DFT results

1. copper indium selenide CuInSe2 in P-4m2, no. 115, +2% strain applied along the [001] axis: DFT-PBE (remark: without LO-TO splitting) maximum zone-center phonon frequency (no LO-TO splitting) 197 cm^-1; vs measured: unstrained CuInSe2 (I-42d): highest zone-centre phonon 212 cm⁻¹ (unpolarised far-infrared reflectivity)
2. MoSeTe in P63mc, -0.5% biaxial strain in the (0001) plane: GW (G0W0 from PBE) computed band gap Eg 0.91 eV
3. B1 TlCl: DFT-PBE direction-averaged hole mass mh (harmonic mean) 0.525 m₀; vs measured: TlCl (CsCl structure, Pm-3m): hole mass 0.98 m_e (along perpendicular, polaron mass, X point)
4. Sn4S2SeTe in C2/m, no. 12, biaxial ε∥ = +0.5%, (100) plane: DFT-r2SCAN first-shell Te bond distance (max.) 3.136 Å, strain component in the direction normal to (100) -0.530 %
5. lithium copper tungsten oxide Li2CuW2O8 in P-1, no. 2, +3% strain applied along the [100] axis: DFT-PBE first-shell Li bond distance (max.) 2.150 Å, mean lateral strain ε_lat -0.465 %
6. TaWCSi in R3m: DFT-PBE DOS within ~0.2 eV of EF 0.726 states/eV per atom, ⟨vF⟩ 4.157 10⁵ m/s
7. HgPb3STe3 in Pmm2, no. 25: B3LYP computed band gap Eg 1.15 eV
8. Si3Ge2C3 in Cmm2, +0.75% biaxial strain in the (001) plane: GFN1-xTB (tight binding) cell volume per atom 14.4 Å³ per atom
9. InAl2Sb2As in P3m1, no. 156: PET-OMat-S (machine-learned potential) elastic stiffness constant C44 24.65 GPa, VRH Poisson's ratio 0.271, Vickers hardness (empirical model) 3.926 GPa, polycrystalline longitudinal elastic wave velocity vl 4.277 km/s, transverse elastic wave velocity in the polycrystal 2.399 km/s, θD^el 256.2 K
10. CSi5N8 in R-3m, no. 166: DFT-PBE (remark: doubtful) formation energy -0.27 eV/atom
11. tantalum vanadium sulfide TaVS5 in Pm, no. 6, at 2.5 GPa: DFT (LDA) first-shell S bond distance (max.) 2.363 Å, ΔV/V0 -4.331 %
12. GeC in P63/mmc: DFT (LDA) computed lowest direct band-gap energy E_dir 0.355 eV
13. sodium manganese oxide NaMnO2 in P-1, no. 2, -0.5% strain applied along the [001] axis: DFT-r2SCAN maximum atom-resolved spin moment 3.216 Bohr magnetons; vs measured: unstrained NaMnO2 (P-1): ordered moment 2.92 μB (for Mn, neutron powder diffraction)
14. magnesium lanthanum lutetium selenide MgLaLuSe4 in I4mm, no. 107: HSE06@PBE computed band gap Eg 2.12 eV
15. Mg3S2Se in I-4m2, no. 119: PET-OMat-S (machine-learned potential) formation energy -1.36 eV/atom
16. VCuCl2F in C2/m, no. 12: WC+U maximum atom-resolved spin moment 2.322 Bohr magnetons